Computed values

Ba<sub>2</sub>GaTe<sub>5</sub>Y in Cmc2<sub>1</sub> by an optimally tuned hybrid with spin-orbit coupling => calculated electronic band gap 1.29 eV [lab value: band gap = 1.08 eV (powder, diffuse reflectance)]
aluminum monoselenide in R3m by HSE06 => calculated electronic band gap 1.81 eV
Cu<sub>2</sub>Se<sub>3</sub>Ti in C2/m by HSE06 => calculated electronic band gap 0.78 eV
CKO<sub>3</sub>Rb in C2/c by QSGW => calculated electronic band gap 9.00 eV